Calculations on ordered GaSe0.5S0.5 in #160 with DD-RSH-CAM yield a calculated band gap of 2.2 eV.

With HSE06 hybrid DFT, we obtain for BiGa2Sb in #115 a volume of 30 Å³/atom.

With DFT-LDA, we obtain for AsGaInSb in #160 (remark: doubtful: it includes the strain energy of another functional's geometry) an energy of formation of -0.1 eV/atom.

Calculations on Al2CTi6 in #225 with r2SCAN meta-GGA yield an energy of formation of -0.5 eV/atom.

With DFT (PBEsol), we obtain for rock-salt PbSe in Fm-3m (at 2 GPa) a volume of 27 Å³/atom. When PbSe (Fm-3m) at ambient pressure is measured, the volume is 28.67 Å³/atom (298 K, diffraction).

With r2SCAN meta-GGA, we obtain for Ag2Au2Sn in #8 a volume of 19 Å³/atom.

With DFT-LDA, we obtain for Zr3Ir2CuAl3 in P-62m a calculated band gap of 0.0 eV.

With HSE12, we obtain for BaMg4Pb2Si in #123 a volume of 27 Å³/atom.

Calculations on Al2CaCu2Sc in #164 with HSE06 hybrid DFT yield a lowest optical phonon at the zone centre (negative if imaginary) of 102.4 cm⁻¹.

Calculations on AgBr6Ti in #2 with r2SCAN meta-GGA (remark: without LO-TO splitting) yield a top optical phonon of 294 cm-1.

Calculations on AlGaIn2S4 in #8 with DFT (PBEsol) yield a lowest optical phonon at the zone centre (negative if imaginary) of 14.03 cm⁻¹, a mean electronic relative permittivity of 9.538 and a long-wavelength refractive index (mean over directions) of 3.088.

Calculations on Be2P2Ra in #139 with HSE06 hybrid DFT yield a lattice constant a of 3.779 Å, a lattice constant c of 13.05 Å, a density of 5.452 g/cm³, a mean distance to the nearest neighbour of 2.473 Å and a mean distance from P to its 4 nearest neighbours of 2.251 Å.